First-principles data

According to MACE-MPA-0 (machine-learned potential), Fe2CoPd3Ni2 (Pmmm) ((100) in-plane biaxial strain of +1.5%) has a volume of 13.2 Å³ per atom. At the PBE level, PbSnO3 (I4/m) shows a volume of 18.0 Å³ per atom. When PbSnO3 (Fd-3m) is measured, the volume is 15.39 Å³/atom (diffraction).